DFT results

* Ga3AsSb2 (P3m1, trigonal): PET-OMAD-S+D3(BJ) (machine-learned potential) V/N 25.6 Å³ per atom
* Si4Ge3C (P-43m, cubic): r²SCAN+rVV10 V/N 17.9 Å³ per atom
* Mg2InAl3O8 (R-3m, rhombohedral), (10-10)-plane biaxial strain: -4.5%: GGA-PBEsol V/N 9.8 Å³ per atom
* PdNi3Si4 (Pm, monoclinic): GGA-PBE V/N 13.0 Å³ per atom
* ZrN (P63/mmc, hexagonal), NiAs-type input structure: GGA-PBEsol V/N 12.3 Å³ per atom; vs experimental value: ZrN (Fm-3m): volume = 11.99 Å³/atom (diffraction)
* rock salt TiN (Fm-3m, cubic), ε_[001] = -2%, uniaxial: GFN1-xTB (tight binding) V/N 9.1 Å³ per atom; vs experimental value: unstrained TiN (Fm-3m): volume = 9.51 Å³/atom (diffraction)
* HfSn3O8 (Pm): SevenNet-l3i5 (machine-learned potential) V/N 19.0 Å³ per atom
* HfSSe (P-3m1), P-3m1 order with 25% unlike pairs: MACE-MPA-0+D3(BJ) (machine-learned potential) V/N 22.6 Å³ per atom
* HfSi6C7 (R3m, rhombohedral): GGA-PBE V/N 11.2 Å³ per atom
* AlCl3 (R-3c, rhombohedral): r²SCAN V/N 20.3 Å³ per atom; vs experimental value: AlCl3 (C2/m): volume = 22.09 Å³/atom (diffraction)
* MnP-type PdSn: PET-OMat-S (machine-learned potential) V/N 19.9 Å³ per atom; vs experimental value: volume = 18.74 Å³/atom (diffraction)
* Ca3Ag3As2P (P3, trigonal): PET-OMat-S+D3(BJ) (machine-learned potential) V/N 20.2 Å³ per atom
* B2NP (Cm, monoclinic), ε_[001] = +2.4%, uniaxial: PBEsol+D3(BJ) V/N 9.5 Å³ per atom
* Hf2Zr3O10 (R-3m, rhombohedral): MACE-MPA-0 (machine-learned potential) V/N 11.2 Å³ per atom
* SnSb2Te4 (I-4m2), -1% uniaxial strain along [001]: GGA-PBEsol V/N 32.3 Å³ per atom; vs experimental value: unstrained SnSb2Te4 (R-3m): volume = 31.94 Å³/atom (diffraction)
* Nb2CN (P4/mmm, tetragonal), (001)-plane biaxial strain: -0.5%: r²SCAN V/N 10.9 Å³ per atom
* Hf2Zr (P-3m1, trigonal), under 1 GPa: GGA-PBE V/N 22.6 Å³ per atom
* Al2AsSb (P3m1, trigonal), (0001)-plane biaxial strain: -3%: GGA-PBEsol V/N 24.9 Å³ per atom
* TiBiAl2O6 (R3, rhombohedral): CHGNet 0.3.0 (machine-learned potential) V/N 10.6 Å³ per atom
* Ni2BiBr (P-4m2, tetragonal): PET-OMat-S (machine-learned potential) V/N 22.0 Å³ per atom
* NaZn2BO3F2 (R32, rhombohedral), under 5 GPa: PET-MAD-S 1.6 (machine-learned potential) V/N 11.3 Å³ per atom
* AuCu3O8 (Amm2, orthorhombic), under 4 GPa: PBE+D3(BJ) V/N 10.2 Å³ per atom
* cubic perovskite SrNbO3 (Pm-3m), -1% uniaxial strain along [110]: r²SCAN V/N 13.1 Å³ per atom; vs experimental value: unstrained SrNbO3 (Pnma): volume = 13.07 Å³/atom (diffraction)
* ilmenite-type LiNbO3 (R-3): SevenNet-0 (machine-learned potential) V/N 11.7 Å³ per atom; vs experimental value: volume = 11.26 Å³/atom (diffraction)
* LiBiZr2Se6 (Pmm2, orthorhombic): LDA V/N 27.7 Å³ per atom
* Al4TeSeS2 (P3m1, trigonal): optB88-vdW V/N 25.2 Å³ per atom
* IrAs (P63/mmc, hexagonal): MACE-MPA-0 (machine-learned potential) V/N 16.7 Å³ per atom
* Ga6AlInP8 (Pm, monoclinic), ε_[010] = -0.8%, uniaxial: CHGNet 0.3.0+D3(BJ) (machine-learned potential) V/N 20.6 Å³ per atom
* PNbO4 (Cmcm, orthorhombic): SevenNet-0 (machine-learned potential) V/N 11.6 Å³ per atom
* Sn3GeO8 (C2/m, monoclinic), (001)-plane biaxial strain: +2%: rigid-ion Morse (force field) V/N 11.5 Å³ per atom
* MgZn4O5 (R-3m, rhombohedral), (0001)-plane biaxial strain: -0.5%: rigid-ion Morse (force field) V/N 9.1 Å³ per atom
* InSbTe4 (Cmmm, orthorhombic): GGA-PBE V/N 37.8 Å³ per atom